* rhombohedral FrCrF₆ (R-3m), AFM stacking of FM (10-10) layers: DFT (r2SCAN) atomic volume 18 Å^3/atom
* tetragonal Ga₄NPAs₂ (P-4m2): PET-OMAD-S (machine-learned potential) atomic volume 19 Å^3/atom
* hexagonal MgCuSb (P6₃/mmc): DFT-PBEsol atomic volume 20 Å^3/atom [expt.: MgCuSb (F-43m): volume 19.55 Å³/atom (diffraction)]
* fcc nickel, under biaxial strain of +1.5% in the (110) plane: DFT (LDA) atomic volume 10 Å^3/atom [expt.: unstrained Ni (Fm-3m): volume 10.94 Å³/atom (293 K, diffraction)]